Simulation summary

tetragonal cerium cobalt phosphide CeCo₂P₂ in P4/nmm was studied in r2SCAN, where its volume equals 14.2 Å³/atom.
monoclinic mercury titanium oxide HgTiO₃ in P2₁/c was studied in r2SCAN, where its volume equals 13.9 Å³/atom.
Within r²SCAN+U+rVV10, rhombohedral potassium cobalt oxide K₄Co₇O₁₄ in R3 is found to have a volume of 11.9 Å³/atom.
Within r2SCAN, monoclinic barium yttrium fluoride Ba₂YF₇ in C2/c is found to have a volume of 15.1 Å³/atom.
As measured, SiO2 (P3221) has a volume of 12.57 Å³/atom (diffraction). Within r2SCAN, monoclinic SiO₂ in C2/m is found to have a volume of 14.5 Å³/atom.
Ba2GaTaO6 in Fm-3m was studied in r2SCAN, where its volume equals 13.1 Å³/atom.
Within r²SCAN+rVV10, NaSnP in R-3m is found to have a volume of 23.6 Å³/atom.
Y8CdMn7O24 in P-1 was studied in r²SCAN+U, where its volume equals 11.5 Å³/atom.
Within r2SCAN, LiCu3Zr2O6 in C2/m is found to have a volume of 13.0 Å³/atom.
rhombohedral intermetallic Hf₃Be₅Tl in R3̄m was studied in r²SCAN+rVV10, where its volume equals 15.0 Å³/atom.
Experimentally, BeAl2O4 (Pnma) has a volume of 8.12 Å³/atom (298 K, diffraction). chrysoberyl (BeAl₂O₄) was studied in r2SCAN, where its volume equals 8.1 Å³/atom.
Experimentally, CuRhO2 (R-3m) has a volume of 11.71 Å³/atom (diffraction). delafossite CuRhO₂ was studied in r2SCAN, where its volume equals 11.7 Å³/atom.